- CdZn₂BeSeTe₃ (Pm, #6), under 8 GPa pressure: DFT-LDA theoretical E_g^dir 0.981 eV
- CO₂ (C2, #5), -1% equibiaxial strain in (001): MVS theoretical E_g^dir 8.973 eV
- 3R-WSe₂, -0.5% equibiaxial strain in (0001): vdW-DF2 theoretical E_g^dir 1.323 eV [measured: unstrained WSe2 (P63/mmc): smallest direct gap 1.62 eV (300 K, piezoreflectance)]
- TlAsF₆ (R3̄, #148), +3% equibiaxial strain in (112̄0): r2SCANh theoretical E_g^dir 6.451 eV
- Pb₅Se₄Te (R3̄m, #166), +2% equibiaxial strain in (0001): GGA-PBEsol (remark: doubtful: the gap is so narrow that the bands may be crossed or inverted) theoretical E_g^dir 0.301 eV
- Ag₂MgSiTe₄ (I4̄2m, #121), (100) in-plane biaxial strain of -3%, no out-of-plane cell relaxation: GGA-PBEsol theoretical E_g^dir 0.661 eV
- α-ZnP₂, +1% equibiaxial strain in (001): HSE theoretical E_g^dir 2.223 eV [measured: unstrained ZnP2 (P43212): smallest direct gap 2.46 eV (at an unstated temperature)]
- Rb2SCl6 (Fm-3m), +0.5% uniaxial strain along [111]: B1WC theoretical E_g^dir 3.268 eV